compound & symmetry & system & expt. & method & remark & result \\
\hline
WAlO4 & Cmmm & - & WAlO4 (C2/m): volume 9.78 Å³/atom (diffraction) & DFT (r2SCAN) & - & volume 10 Å³/atom \\
Se & Cmcm & - & Se (P3221): highest zone-centre phonon 237 cm⁻¹ (Raman-active A1 mode) & r2SCAN+D3(BJ) & without LO-TO splitting & highest zone-center phonon frequency 392 cm-1 \\
MnFe$_{3}$ intermetallic & Pm$\bar{3}$n & - & - & SevenNet-l3i5 (machine-learned potential) & - & Poisson's ratio (Hill average) 0.288; longitudinal speed of sound in a polycrystal 6.455 km/s; transverse speed of sound in a polycrystal 3.523 km/s; elastic Debye temperature 521.2 K \\
Pd$_{3}$CuZn$_{2}$ intermetallic & P4/mmm & - & - & OFR2 & - & density of states within about 0.4 eV of the Fermi level 0.281 states/eV per atom \\
ordered AlAs$_{0.2}$Sb$_{0.8}$ & R3m & - & - & DFT (r2SCAN) & without LO-TO splitting & highest zone-center phonon frequency 359 cm-1 \\
K$_{3}$AuO$_{2}$ (potassium gold oxide) & Ibam & lattice fixed to that of K$_{3}$AgO$_{2}$ & - & hybrid DFT (HSE06) & - & mean distance to the nearest neighbour 2.358 Å; mean distance from the Au site to its 2 nearest neighbours 2.054 Å \\
La$_{3}$RuZn$_{2}$ intermetallic & P4/mmm & biaxially strained by -2.4% in the (001) plane & - & LAK & - & density of states within about 0.2 eV of the Fermi level 0.891 states/eV per atom \\
SrSnC (strontium tin carbide) & P4/nmm & lattice fixed to that of SrSnN & - & DFT-PBEsol & - & computed band gap 0.0 eV \\